Calculations on Hf₃Zr₂Sn (Pmm2, orthorhombic) with PBEsol yield a unit-cell parameter a of 3.181 Å, a lattice constant b of 15.16 Å and a cell parameter along the c axis of 5.389 Å. With PBE, we obtain for a Ge(Se)⁰ center in Sn₂GeSeTe₂ (P3m1, trigonal) (24-atom cell) a calculated HOMO-LUMO gap of 0.000 eV. With r2SCAN, we obtain for the Na₂Be₂O₃ (001) surface (P2₁/c, monoclinic) (4.9 Å film) an ionization potential (IP) of 4.94 eV. With PBEsol+D3(BJ)-ATM, we obtain for a free-standing 2D crystal of WSSe (R3m, rhombohedral) (3 layers) (remark: doubtful) an electron affinity χ of 3.33 eV. With revTPSS, we obtain for the (010) surface of Sc2InY2N5 (Immm) (9.3 Å film) an ionization potential (IP) of 3.59 eV. Calculations on the monoclinic gallia (100) surface (6.0 Å film) with PBE yield an electron affinity χ of 4.76 eV. When it is measured, the electron affinity is 4 eV (single crystal, (100) face, photoemission spectroscopy). With r²SCANh+D4, we obtain for the wurtzite zinc(II) oxide (101̄0) surface (8.5 Å film) a calculated smallest direct gap of 2.251 eV. Experiment gives bulk ZnO (P63mc) a band gap of 3.2 eV (300 K). With PBE, we obtain for a free-standing 2D crystal of chromium(III) oxychloride (CrOCl) a maximum spin magnetic moment on a single atom of 3.064 Bohr magnetons. With r2SCAN, we obtain for the tetragonal scheelite bismuth orthovanadate (001) surface (8.7 Å film) an ionization potential (IP) of 7.47 eV. Calculations on an Oᵢ⁰ center in ordered Sn₀.₂Si₀.₈ (Cm, monoclinic) (30-atom cell) with HSE06@PBE yield a calculated width of the largest electronic gap close to EF of 1.061 eV and a calculated HOMO-LUMO gap of 1.061 eV. With MACE-MPA-0 (machine-learned potential), we obtain for the WVO₄ (100) surface (Cmmm, orthorhombic) (13.3 Å film) a surface energy γ of 1.23 J/m2. Calculations on the WSiC₂ (112̄0) surface (P3m1, trigonal) (4.6 Å film) with r²SCAN+rVV10 yield an electron affinity χ of 4.60 eV. Calculations on Cd3ZnSe4 (P-43m) with mBJ yield a calculated width of the largest electronic gap close to EF of 2.045 eV and a calculated HOMO-LUMO gap of 2.045 eV. With PBEsol, we obtain for ordered Ba₀.₅Ca₀.₅SnO₃ (Fm3̄m, cubic) an E_f of -2.26 eV per atom. With PBE, we obtain for the (110) surface plane of iron (Fe) (Fm3̄m, cubic) (12.0 Å film) (remark: doubtful) a work function Φ of 4.42 eV. Experiment gives Fe (phase not stated) a work function of 4.5 eV (single crystal, (110) face, stepped surface). Calculations on the NaBiTe₂ (112̄0) surface (R3m, rhombohedral) (5.2 Å film) with PBEsol yield a surface energy γ of 0.20 J/m2. Calculations on ordered AlAs₀.₅P₀.₅ (P3m1, trigonal) with LDA yield an E_f of -0.52 eV per atom. With PBEsol, we obtain for a V(In)⁰ center (site 2 of 2) in YScInN₃ (P3m1, trigonal) (36-atom cell, from the pure elements) a defect formation enthalpy ΔHf of 5.27 eV. With PBEsol, we obtain for the (010) surface of LiInSe2 (Pna21) (4.2 Å film) a calculated smallest direct gap of 2.340 eV. In experiments on bulk LiInSe2 (Pna21), the band gap is 2.86 eV. Calculations on an Inᵢ⁰ center in ordered InGa₀.₅Al₀.₅O₃ (P6̄m2, hexagonal) (30-atom cell, from the pure elements) with PET-OMat-S (machine-learned potential) yield a defect formation enthalpy ΔHf of 5.19 eV. Calculations on TaWMoN₃ (P3m1, trigonal) with PBE yield a DOS near EF (about ±0.4 eV) of 0.469 states/eV per atom. With PBE, we obtain for the PbSnS₂ (110) surface (Pmc2₁, orthorhombic) (8.9 Å film) a mean nearest-neighbour distance of 2.646 Å, a film thickness t from the outermost nuclear positions of 7.930 Å and a minimum distance between any two atoms of 2.528 Å. Calculations on a free-standing 2D crystal of BiTaSe₄ (Cm, monoclinic) (2 layers) with PBE yield a DOS near EF (about ±0.2 eV) of 0.275 states/eV per atom. With vdW-DF-cx, we obtain for a V(Hf)⁰ center (site 2 of 2) in ordered Hf₀.₇₅Zr₀.₂₅O₂ (I4̄2m, tetragonal) (24-atom cell) a net μ_spin per cell of 4 Bohr magnetons and a maximum spin magnetic moment on a single atom of 0.612 Bohr magnetons. With SevenNet-l3i5 (machine-learned potential), we obtain for the PbSn (100) surface (Pmma, orthorhombic) (9.5 Å film) a surface energy γ of 0.19 J/m2. Calculations on a Zrᵢ⁰ center in beta-zirconium nitride chloride (24-atom cell) with PBE+D3(BJ) yield a maximum change in position of a host atom of 0.136 Å. With SevenNet-l3i5 (machine-learned potential), we obtain for SrPbHfTiO₆ (Pmm2, orthorhombic) an E_f of -2.84 eV per atom. With revPBE, we obtain for the (010) surface of monoclinic HfO2 (P21/c) (5.2 Å film) an ionization potential (IP) of 3.64 eV. Calculations on a neutral O vacancy (site 2 of 3) in Ta2O5 (Cmmm) (28-atom cell, Ta-rich) with vdW-DF-C09 yield a defect formation enthalpy ΔHf of 2.05 eV. Calculations on the ordered AlAs₀.₅Sb₀.₅ (112̄0) surface (R3m, rhombohedral) (8.4 Å film) with LDA yield a calculated energy gap of 0.85 eV. Calculations on a free-standing 2D crystal of HfSn₂Te₄SSe with PET-OMat-S (machine-learned potential) yield an E_f of -0.47 eV per atom. Calculations on a C(N) center (next to 3 Si) in Zr₃Si₃N₈ (R3, rhombohedral) (1 in 16) with PBE0@PBE yield a calculated HOMO-LUMO gap of 2.709 eV, a net μ_spin per cell of 1 Bohr magnetons and a maximum spin magnetic moment on a single atom of 0.221 Bohr magnetons.